DFT results

* Pb2SnSTe2 (P3m1, #156): DFT (PBEsol) minimum optical phonon frequency ω_min at the Γ point (imaginary modes negative) 32.07 1/cm
* Cs2PdH6 (Fm-3m): DFT (PBEsol) Hill-averaged shear modulus G_H 5.52 GPa, isotropic Young's modulus in the Voigt–Reuss–Hill (VRH) scheme 14.56 GPa, elastic modulus C11 20.68 GPa, elastic modulus C12 9.70 GPa, elastic modulus C44 5.55 GPa
* ZnScInSSe3 (P1): DFT (PBEsol) minimum optical phonon frequency ω_min at the Γ point (imaginary modes negative) 60.42 1/cm, ε_∞ (isotropic average) 7.014, orientationally averaged refractive index in the long-wavelength limit 2.648
* Ga2Al2PBi3 (P3m1): PBE0 (remark: doubtful: the k-mesh, or the interpolation on it, may be too coarse) calculated band gap 0.46 eV
* CsBaBr3 (R-3c): r2SCAN meta-GGA mean atomic volume 46.6 Å³/atom
* Ba2SbZnN (P4/mmm, #123): r2SCAN meta-GGA average DOS within approximately ±0.2 eV of the Fermi level 0.515 states/eV per atom
* CdMg2Zn2Se5 (R3m): DFT (PBEsol) (remark: without LO-TO splitting) highest optical phonon frequency at Γ 324 1/cm
* LaAg2GaS4 (I-4, #82): HSE06 hybrid DFT (remark: without LO-TO splitting) highest optical phonon frequency at Γ 343 1/cm
* Cd2SnSiBi4 (I-42m, #121): r2SCAN meta-GGA mean atomic volume 35.9 Å³/atom
* Lu4Ir2AgAuC2 (I4/mmm), +3.38% shear strain between [100] and [001]: vdW-DF-C09 average DOS within approximately ±0.2 eV of the Fermi level 0.276 states/eV per atom
* In3AlPAs3 (Cm, #8): DFT (PBEsol) minimum optical phonon frequency ω_min at the Γ point (imaginary modes negative) 45.80 1/cm
* CoNiB2 (Pmn2_1, #31): PBEsol+DMFT max. long-lived d moment (PM state) 0.094 Bohr magnetons, largest instantaneous d-electron local moment 1.414 Bohr magnetons, quasiparticle mass enhancement 1/Z 1.243
* TiTeH2 (R-3m): r2SCAN+rVV10 formation enthalpy -0.48 eV/atom
* Bi3AsS6 (R3m, #160): r2SCAN+D3(BJ) formation enthalpy -0.36 eV/atom
* NaNO2 (Imm2), at 10 GPa: DFT (PBEsol) unit-cell edge length a 3.070 Å, cell length b 5.320 Å, lattice parameter c 5.181 Å, density 2.707 g/cm3, average distance from each atom to its closest neighbor 1.515 Å, shortest O–X distance (X in the first shell) 1.261 Å [observed: NaNO2 (Imm2): a = 3.502, b = 5.379, c = 5.521 Å (30 K, diffraction, on the paper's own axes); NaNO2 (body-centered orthorhombic, Imm2) at ambient pressure: density 2.168 g/cm³]
* Ag2CuAl6 (P-3m1, #164): r2SCAN+SOC mean atomic volume 17.5 Å³/atom
* CaHfF6 (Fm-3m, #225): PBE0-1/3 calculated lowest direct bandgap 11.25 eV
* HgSn (Pm-3m, #221): r2SCAN meta-GGA density 10.28 g/cm3, unit-cell edge length a 3.722 Å, avg. NN distance at the Hg site (8 neighbors) 3.224 Å
* Ti6In2P (P-62m): r2SCAN meta-GGA average DOS within approximately ±0.2 eV of the Fermi level 0.736 states/eV per atom
* Li2PbS3 (Imm2, #44): DFT (PBEsol) Hill-averaged shear modulus G_H 10.86 GPa, isotropic Young's modulus in the Voigt–Reuss–Hill (VRH) scheme 29.24 GPa, Poisson's ratio (Hill) 0.346, longitudinal acoustic velocity (polycrystalline average) 3.437 km s⁻¹, transverse elastic wave velocity in the polycrystal 1.666 km s⁻¹
* fcc Ir (Fm-3m), +1.6% uniaxial strain along [110], other dimensions held: HSE06 hybrid DFT average DOS within approximately ±0.2 eV of the Fermi level 0.737 states/eV per atom, Fermi-surface average of v_F 9.361 10⁵ m/s
* MoCo (P4/mmm, #123), -1% isotropic strain within the (001) plane: DFT-LDA average DOS within approximately ±0.2 eV of the Fermi level 0.588 states/eV per atom, Fermi-surface average of v_F 5.824 10⁵ m/s, energy relative to the unstrained structure 4.018 meV/atom, average in-plane stress (σ_xx + σ_yy)/2 (tensile > 0) -5.298 GPa
* KAg2BiCl6 (R-3): DFT (PBEsol) calculated band gap 2.92 eV
* Sc3HfNb2P6 (C2/m, #12): PET-OMAD-S (machine-learned potential) formation enthalpy -1.27 eV/atom